Simulation summary

We ran DFT-PBEsol on a 2D form of As2Se3 (arsenic selenide) (uniaxially strained by +2.4% along a shortest lattice vector) and found that its calculated band gap is 0.6 eV.

We ran PBE+D3(BJ) on InGa3Se4 (P3m1, trigonal) and found that its volume is 26 Å³/atom.

When CoPtSi2 (P21, monoclinic) ((010) biaxial strain, ε = +2.25%) is calculated with DFT-PBEsol, the lattice constant a is 4.661 Å, the lattice constant b is 4.515 Å, the lattice constant c is 4.831 Å, the density is 10.14 g/cm³, the mean distance to the nearest neighbour is 2.363 Å and the shortest distance from Si to its first shell of neighbours is 2.326 Å.

When AlSb (aluminum antimonide) (F-43m, cubic) (+3% [001] uniaxial strain) is calculated with DFT-PBEsol, the energy relative to the unstrained cell is 4.583 meV/atom and the uniaxial stress, positive in tension is 1.716 GPa.

When SnSi2 (I-4m2) (-1.6% biaxial strain in the (110) plane) is calculated with DFT-r2SCAN, the energy relative to the unstrained cell is 5.346 meV/atom and the mean in-plane stress, positive in tension is -2.209 GPa.

We ran DFT-PBE on fluorite-type PtSn2 and found that its formation energy is -0.4 eV/atom.

We ran DFT-PBEsol on CdSe (Fm-3m) (+2.4% uniaxial strain along [111]) and found that its lowest optical phonon at the zone centre (negative if imaginary) is 99.03 cm⁻¹.

We ran Stillinger-Weber (force field) on wurtzite CdS (P63mc) (-2.4% biaxial strain in the (11-20) plane) and found that its volume is 24 Å³/atom. In experiments on unstrained CdS (P63mc), the volume is 25.12 Å³/atom (diffraction).

We ran DFT-PBEsol on AuSbTe2 (P3m1, trigonal) and found that its formation energy is 0.2 eV/atom.

When GeSn4 (R-3m, rhombohedral) (ε = +2.4% along [010], all other strain components zero) is calculated with DFT-PBEsol, the mean distance to the nearest neighbour is 2.736 Å, the shortest distance from Sn to its first shell of neighbours is 2.663 Å and the longest distance from Sn to its first shell of neighbours is 2.848 Å.

When Cr2O3 (R-3c) (+2.25% uniaxial strain along [11-20]) is calculated with PBE+U, the magnetic moment is 0.0 μB/atom.

We ran GFN1-xTB (tight binding) on SnGe (P3m1, trigonal) ((0001) biaxial strain, ε = +2%) and found that its energy relative to the unstrained cell is 6.990 meV/atom and its mean in-plane stress, positive in tension is 1.933 GPa.

We ran SevenNet-0 (machine-learned potential) on InGaAl2O6 (R3, rhombohedral) ((0001) biaxial strain, ε = +0.75%) and found that its volume is 10 Å³/atom.

We ran DFT-r2SCAN on NbN (P63/mmc) (on the lattice of HfN) and found that its mean distance to the nearest neighbour is 2.259 Å and its mean distance from the Nb site to its 6 nearest neighbours is 2.259 Å.

When CaZnH4 (Cmmm, orthorhombic) is calculated with DFT-PBE, the formation energy is -0.1 eV/atom.

We ran DFT-PBE on TaNbN2 (Imm2, orthorhombic) (+1% [001] uniaxial strain) (remark: doubtful) and found that its density of states within about 0.2 eV of the Fermi level is 0.064 states/eV per atom.

When CSi2N4 (P21/m, monoclinic) (ε = +2% along [010], all other strain components zero) is calculated with DFT-PBEsol, the calculated smallest direct gap is 2.063 eV.

We ran AM05 on NbMo (Pm-3m, cubic) and found that its density of states within about 0.2 eV of the Fermi level is 0.566 states/eV per atom, its mean Fermi velocity is 8.649 10⁵ m/s, its shear modulus (Hill average) is 89.96 GPa, its Young's modulus (Hill average) is 239.2 GPa, its Drude plasma energy (mean over directions) is 8.515 eV and its resistivity times mean free path, ρλ (mean over directions) is 6.227 10⁻¹⁶ Ω m².

When ScN (P63mc) (on the lattice of InN) is calculated with HSE03, the calculated smallest direct gap is 3.921 eV. In the lab, unstrained ScN (rock-salt, Fm-3m) shows a smallest direct gap of 2.1 eV.

We ran DFT-PBE on a 2D form of InS (indium monosulfide) (-0.75% in-plane uniaxial strain perpendicular to the shortest lattice vector) (remark: doubtful) and found that its hole mass (harmonic mean over directions) is 3.839 m_e.

When ZrSi2O6 (C222, orthorhombic) (shear strain of +1.5% between the [001] and [100] directions) is calculated with DFT-PBE, the energy relative to the unstrained cell is 0.208 meV/atom and the shear stress is 0.279 GPa.

When MoCo2 (Fd-3m) is calculated with BLYP, the magnetic moment is 0.4 μB/atom.

We ran r2SCAN+rVV10 on GaB5N3P3 (P3m1, trigonal) (P = 4.5 GPa) and found that its lattice constant a is 2.761 Å, its lattice constant c is 17.24 Å, its density is 3.776 g/cm³ and its mean distance to the nearest neighbour is 1.733 Å.

When CoFe2Pt (P4/mmm, tetragonal) (lattice parameters set to RuFe2Pt values) is calculated with DFT-PBEsol, the calculated band gap is 0.0 eV.

We ran DFT-PBEsol on In2AlP3 (P3m1, trigonal) (remark: doubtful) and found that its formation energy is -0.3 eV/atom.

When CoAl (cobalt aluminide) (P213, cubic) (+1% [001] uniaxial strain) is calculated with DFT-PBEsol, the density of states within about 0.2 eV of the Fermi level is 0.784 states/eV per atom, the energy relative to the unstrained cell is 0.916 meV/atom and the uniaxial stress, positive in tension is 2.528 GPa.

When Bi2Sb2S3Se3 (R3m, rhombohedral) is calculated with r2SCAN+D3(BJ), the hole mass (harmonic mean over directions) is 0.339 m_e.

When anatase-type zirconium dioxide (I41/amd, tetragonal) is calculated with DFT-r2SCAN, the lowest optical phonon at the zone centre (negative if imaginary) is 136.6 cm⁻¹, the mean electronic relative permittivity is 4.122, the long-wavelength refractive index (mean over directions) is 2.030 and the birefringence (extraordinary less ordinary index) is -0.037. Experiment gives ZrO2 (baddeleyite, P21/c) a size of the birefringence of 0.07 (single crystal, at 589 nm). Experiment gives ZrO2 (phase not stated) a refractive index of 2.05 (at 525 nm, approximate, for 500-550 nm). Experiment gives ZrO2 (tetragonal, P42/nmc) an electronic permittivity of 4.9 (average over directions).

We ran DFT-HSE06 on SnZrO3 (R3m, rhombohedral) and found that its calculated smallest direct gap is 3.686 eV.

When InGaS2 (P63mc, hexagonal) is calculated with SCAN, the calculated smallest direct gap is 1.387 eV.

When Co3NiSi8 (Pm-3m) is calculated with DFT-r2SCAN, the density of states within about 0.4 eV of the Fermi level is 0.287 states/eV per atom.

When a sheet of C (+2.4% uniaxial strain in its plane, at right angles to a shortest lattice vector) is calculated with DFT-PBEsol, the energy relative to the unstrained cell is 15.51 meV/atom and the uniaxial stress, positive in tension is 7.845 N/m.